1. Ga2SiTe (I-42d): hybrid DFT (HSE06) calculated band gap E_g 1.42 eV
2. PbO (P4/nmm, tetragonal): hybrid DFT (HSE06) calculated band gap E_g 2.23 eV; vs experiment: band gap = 1.94 eV (an indirect gap, at 300 K, by optical absorption, on a single crystal)
3. spinel ZnV2S4: DFT (r2SCAN) calculated band gap E_g 0.18 eV
4. CaAl2Si2-type BaCd2As2 (P-3m1): hybrid DFT (HSE06) calculated band gap E_g 0.99 eV; vs experiment: band gap = 0.73 eV (powder, photoluminescence)
5. InAsTe3 (R3m, rhombohedral): vdW-DF-cx calculated band gap E_g 0.00 eV
6. ZnSnF6 (R-3): hybrid DFT (HSE06) calculated band gap E_g 6.40 eV
7. Ba3SnRuO7 (Cmcm): DFT (r2SCAN) calculated band gap E_g 0.44 eV
8. RaGe (Cmcm, orthorhombic): DFT (r2SCAN) calculated band gap E_g 0.00 eV
9. AgZn2GaSe4 (I-4, tetragonal): hybrid DFT (HSE06) calculated band gap E_g 1.58 eV
10. As2TeSe2 (C2/m, monoclinic): hybrid DFT (HSE06) calculated band gap E_g 1.00 eV; vs experiment: As2TeSe2 (amorphous): optical gap = 1.0 eV (298 K, glass; edge at 15% transmission, 0.178 cm thick (absorption about 8 cm-1), optical transmission)
11. Al3AsSe3 (Cm, monoclinic): hybrid DFT (HSE06) calculated band gap E_g 1.98 eV
12. zinc-blende AlAs (F-43m): GW (G₀W₀@r2SCAN) calculated band gap E_g 2.45 eV; vs experiment: band gap = 2.13 eV (indirect)
13. BaLa2PtO5 (P4/mbm): hybrid DFT (HSE06) calculated band gap E_g 3.66 eV
14. Ca3Si4 (P63/m): DFT (r2SCAN) calculated band gap E_g 0.47 eV; vs experiment: Ca3Si4 (P63/m): band gap = 0.63 eV (indirect; film composition close to Ca3Si4)
15. MgHgSe2 (Pmn21): hybrid DFT (HSE06) calculated band gap E_g 1.32 eV
16. D022-MgAl3: DFT (PBEsol) calculated band gap E_g 0.00 eV
17. Li3BO3 (P21/c): hybrid DFT (HSE06) calculated band gap E_g 7.27 eV
18. NH4AlF4 (P42/mbc): hybrid DFT (HSE06) calculated band gap E_g 9.45 eV
19. Ca2Ta2O7 (Fd-3m, cubic): hybrid DFT (HSE06) calculated band gap E_g 3.79 eV
20. BaBi2O6 (P-31m, trigonal): hybrid DFT (HSE06) calculated band gap E_g 2.82 eV; vs experiment: band gap = 2.6 eV (powder, 295 K, diffuse reflectance)
21. Y5Ru19P12 (P-62m, hexagonal): DFT (r2SCAN) calculated band gap E_g 0.00 eV
22. LiMgH3 (R3c, rhombohedral): hybrid DFT (HSE06) calculated band gap E_g 5.15 eV
23. Rb3YF6 (I4/mmm, tetragonal): hybrid DFT (HSE06) calculated band gap E_g 7.00 eV
24. Rb2Ge2Se5 (C2/c): r2SCAN+rVV10 calculated band gap E_g 1.99 eV
25. LaGaTe2 (R-3m): hybrid DFT (HSE06) calculated band gap E_g 0.71 eV
26. ThSi (Fm-3m): DFT (r2SCAN) calculated band gap E_g 0.00 eV
27. SrCaAl2Si2N6 (P1): hybrid DFT (HSE06) calculated band gap E_g 4.63 eV
28. RbGa3 (I-4m2, tetragonal): hybrid DFT (HSE06) calculated band gap E_g 0.58 eV
29. BeZnSi2P4 (I-42m, tetragonal): hybrid DFT (HSE06) calculated band gap E_g 1.55 eV
30. Cd2ZnSe2S (Cmc2_1, orthorhombic): hybrid DFT (HSE06) calculated band gap E_g 1.98 eV
31. PbTe (P6_3/mmc, hexagonal): r2SCAN+rVV10 (remark: without spin-orbit coupling) calculated band gap E_g 0.32 eV; vs experiment: PbTe (rock-salt, Fm-3m): band gap = 0.3 eV
32. zinc-blende AlN: hybrid DFT (HSE06) calculated band gap E_g 4.56 eV; vs experiment: band gap = 5.34 eV (zincblende)